DFT results

| Crystal | Symmetry | System | experimental value | Functional | Volume [Å³/atom] |
|---|---|---|---|---|---|
| orthorhombic ZnV₂O₆ | No. 38 | biaxial ε_∥ = +2%, (001) plane | unstrained ZnV2O6 (C2): volume = 11.07 Å³/atom (diffraction) | WC | 15.0 |
| orthorhombic PdAg | No. 59 | - | - | AM05 | 15.5 |
| ZrPd2Ga | P63/mmc | - | - | r²SCAN | 17.0 |
| hexagonal Ta₄ZnAlN₂ | No. 187 | - | - | PET-OMat-S (machine-learned potential) | 14.0 |
| cubic PbPo | No. 216 | - | PbPo (Fm-3m): volume = 35.77 Å³/atom (diffraction) | PET-MAD-S 1.6 (machine-learned potential) | 50.0 |
| monoclinic Ca₉Te₂Se | No. 12 | - | - | HSE06 | 39.2 |
| hexagonal NiO₂ | No. 186 | - | - | optB86b-vdW+U | 9.6 |
| TaVN2 | Cmc21 | - | - | HSE06 | 9.6 |